Calculated properties

compound & space group & system & method & remark & calculated band gap [eV] & measured \\
\hline
Hg4S3Se3Zn2 & P1 & fixed Cd2Hg4Se3S3 cell & HSE06 & - & 0.7 & - \\
wurtzite CdS & P63mc & - & optB86b-vdW & - & 1.1 & band gap = 2.42 eV (bulk) \\
F5KZr & Immm & - & PBEsol & - & 6.1 & - \\
TiW & Fd-3m & - & r2SCAN+SOC & - & 0.0 & - \\
BLaN2 & R-3m & -2.25% biaxial strain in (10-10), no Poisson relaxation & PBEsol & - & 2.6 & - \\
CoCuNi & P4mm & - & HISS & - & 0.0 & - \\
ordered Ga0.25Al0.75Sb & R3m & - & r2SCAN+D4 & - & 0.9 & - \\
AlScSe3TeZn & P1 & - & r2SCAN & - & 1.5 & - \\
CdMg2Se2Te4Zn3 & C2 & - & vdW-DF2 & - & 0.7 & - \\
CLiTi2 & Cm & - & HSE06 & - & 0.0 & - \\
BaMnSb & P4/nmm & - & LDA & not the ground state & 0.0 & - \\
SSeSn & I2_12_12_1 & - & HSE06 & - & 2.6 & SSeSn (alloy, P-3m1): band gap = 1.59 eV (nanostructure, diffuse reflectance) \\